DFT results

1. ZnGe2SiTe2 [#160], two-dimensional structure, N = 2 layers: DFT (LDA) (remark: doubtful) work function 5.86 eV
2. löllingite (FeAs2), (1 0 0) facet, 7.9 Å thin film: DFT (LDA) work function 4.99 eV
3. Pb, film, in (0001) orientation,, ~15 Å thick: DFT (r2SCAN) work function 3.81 eV
4. IrPd2NiGe2(0 0 1) [#115], 6.4 Å thin film: DFT (r2SCAN) work function 4.71 eV
5. Ru2PtNi(0 1 0) [#8], 5.3 Å thin film: DFT-PBEsol work function 4.90 eV
6. hcp In(0001), 13.2 Å thin film: DFT-PBEsol work function 3.94 eV [expt.: In (I4/mmm): work function = 4.2 eV (clean surface in vacuum)]
7. TiTe2(0 0 1) [#227], 8.1 Å thin film: DFT-PBEsol work function 5.01 eV [expt.: TiTe2 (1T-CdI2 type, P-3m1): work function = 5.5 eV ((001) face, very-low-energy electron diffraction)]
8. MnAlGe, (100) film, about 8 Å thick, with Fe for the outermost Mn: optB86b-vdW work function 4.67 eV
9. epsilon-Ag3Sn(1 0 0) [#59], 7.1 Å thin film: DFT-PBEsol work function 4.50 eV
10. CsCl-type RuAl(1 1 0), 6.3 Å thin film: DFT-PBE work function 4.70 eV
11. Nb(1 1 1), 12.3 Å thin film: DFT (r2SCAN) work function 3.80 eV [expt.: work function = 4.36 eV (bcc, single crystal, (111) face)]
12. TaTe4(1 1 0) [#124], 18.4 Å thin film: DFT (LDA) work function 4.18 eV